First-principles data

rhombohedral InKC2O6 (R-3, rhombohedral) by SevenNet-0 (machine-learned potential) -> K0 41 GPa
tetragonal Ni5SiP (P4/mmm, tetragonal) by PET-OMat-S (machine-learned potential) -> K0 205 GPa
Ag8SF6 (R-3) by SG4 -> K0 71 GPa
CsAs (Cmcm) by PBEsol -> K0 14 GPa
monoclinic Ir3Fe (P2/m, monoclinic) by PBEsol -> K0 315 GPa
Ta2WMoP4 (Amm2) by PBEsol -> K0 231 GPa
cubic VRbN2 (Fd-3m, cubic) by vdW-DF3-opt2 -> K0 110 GPa
monoclinic SnRbH (P21/m, monoclinic) by PET-MAD-S 1.6 (machine-learned potential) -> K0 14 GPa
tetragonal SrS3 (P-421m, tetragonal) by PBEsol -> K0 46 GPa
monoclinic Ag4SiGeS6 (Cm, monoclinic) by PBEsol (remark: doubtful: it relaxed to a cell whose proportions differ from the given one's by over 8%) -> K0 64 GPa
triclinic Zn2Ag4Si2Se3S5 (P1, triclinic) by PET-OMat-S+D3(BJ) (machine-learned potential) -> K0 63 GPa
Gd3HfO (P-4m2) by MACE-MPA-0 (machine-learned potential) -> K0 88 GPa
LiAgGa2Se3Te (P1) by PBEsol -> K0 44 GPa
rhombohedral ZnHgCd2S4 (R3m, rhombohedral) by PBEsol -> K0 64 GPa
α-MgSO4, at 2.5 GPa by PET-OMAD-S (machine-learned potential) -> K0 82 GPa [expt.: MgSO4 (Cmcm): bulk modulus = 64.11 GPa (neutron powder diffraction to 6.4 GPa at room temperature)]
CaAl2C2 (P-3m1) by r2SCAN -> K0 133 GPa
Cu3Co4Ge2 (P-3m1) by PBEsol -> K0 204 GPa
tetragonal GaCu2BS4 (I-4, tetragonal) by r2SCAN -> K0 103 GPa
cubic BeO (F-43m, cubic) by AFQMC -> K0 227 GPa [expt.: BeO (P63mc): bulk modulus = 224 GPa (room temperature or extrapolated to static limit)]
monoclinic Ga3InAs2SbP (Pm, monoclinic) by SG4 -> K0 63 GPa
tetragonal Zn3Pd2Zr (P4mm, tetragonal) by MACE-MPA-0 (machine-learned potential) -> K0 103 GPa
tetragonal Au5ZrP (P4/mmm, tetragonal) by PBEsol -> K0 137 GPa
trigonal IrCsSe2 (P-3m1, trigonal) by PBEsol -> K0 64 GPa
monoclinic Pb2SrO2I2 (C2/m, monoclinic) by vdW-DF-cx -> K0 26 GPa
HfRh2Co (P4/mmm) by MACE-MPA-0 (machine-learned potential) -> K0 186 GPa
CaHfO3 (Imma) by PBEsol -> K0 174 GPa
tetragonal Al2Pd5La (I4/mmm, tetragonal) by PET-OMat-S (machine-learned potential) -> K0 117 GPa
monoclinic Mg2Si2As3P (C2, monoclinic) by PET-OMAD-S (machine-learned potential) -> K0 63 GPa
monoclinic Pb2VBr6 (C2/m, monoclinic) by rVV10 -> K0 26 GPa
tetragonal Pb2GeS2Se (I4/mmm, tetragonal) by PET-MAD-S 1.6 (machine-learned potential) -> K0 56 GPa
ScCo4Au (F-43m) by SevenNet-0 (machine-learned potential) -> K0 170 GPa
BaCu2Bi2 (P4/nmm) by HSE06 -> K0 52 GPa